Calculated properties

| compound | symmetry | case | method | remark | result | expt. |
|---|---|---|---|---|---|---|
| Sn3S3Se2Te | P3m1 | +1.6% biaxial strain in the (0001) plane | BEEF-vdW | doubtful: the average over energy may be far from the value at the Fermi level itself, and can even change the other way | electronic density of states near the Fermi level (within about 0.2 eV) 0.143 states/eV per atom | - |
| Mn7In2O6 | C2/m, #12 | - | r²SCAN | - | mean bond length between the In site and its 10 nearest neighbours 3.021 Å | - |
| GaBN2 | P3m1, #156 | under biaxial strain of +2% in the (0001) plane | MACE-MPA-0 (machine-learned potential) | - | cell volume per atom 9.0 A^3/atom | - |
| MnAl2GeO6 | R3, #146 | - | HSE06 | - | formation energy from the elements -2.44 eV per atom | - |
| Ag2InBi3 | Amm2 | +1.5% biaxial strain in the (001) plane | r²SCAN | - | electronic density of states near the Fermi level (within about 0.2 eV) 0.400 states/eV per atom | - |
| Ti2FePt9 | P4/mmm, #123 | - | PBEsol | not the ground state | single-crystal elastic constant C13 208.8 GPa; single-crystal elastic constant C33 373.8 GPa; single-crystal elastic constant C44 145.1 GPa; largest local magnetic moment (spin contribution) 3.416 Bohr magnetons; ν_VRH 0.308; aggregate compressional wave velocity V_P 4.823 km/s | - |
| HgI | I4/mmm | -2% biaxial strain in the (001) plane | HSE06+D3 | - | calculated electronic band gap 2.33 eV | HgI (I4/mmm): band gap = 2.37 eV (at 300 K, by optical absorption, on a single crystal) |
| In3Ga5Se5S3 | P3m1 | - | r2SCAN+D4 | doubtful: it includes the strain energy of another functional's geometry | formation energy from the elements -0.69 eV per atom | - |